Calculated properties

anhydrite (CaSO4) (Cmcm, no. 63) was studied in r²SCAN0, where its calculated electronic band gap equals 9.41 eV. Within DFT-r2SCAN, KNa5Nb2O8 (P-4, no. 81) is found to have a formation energy of -2.35 eV/atom. Within HSE06 with spin-orbit coupling, demicheleite-(I) (BiSI) is found to have a calculated electronic band gap of 1.67 eV. When BiSI (Pnma) is measured, the band gap is 1.63 eV (band-edge photoluminescence peak at room temperature). LaFeBr (P-3m1, no. 164) (j: 0.5, double counting: following, kelvin: 600) was studied in PBEsol+DMFT at 600 K with J = 0.5 eV, paramagnetic, where its DMFT-calculated electronic gap of the paramagnet equals 0.0 eV, its DMFT mass enhancement equals 1.6, its linear specific-heat coefficient γ (DMFT, per f.u.) equals 12.4 mJ/(mol K²), its maximum persistent local moment μ_loc (one Cartesian component, paramagnetic DMFT) equals 0.5 Bohr magnetons and its largest DMFT instantaneous on-site magnetic moment (z component) equals 1.75 Bohr magnetons.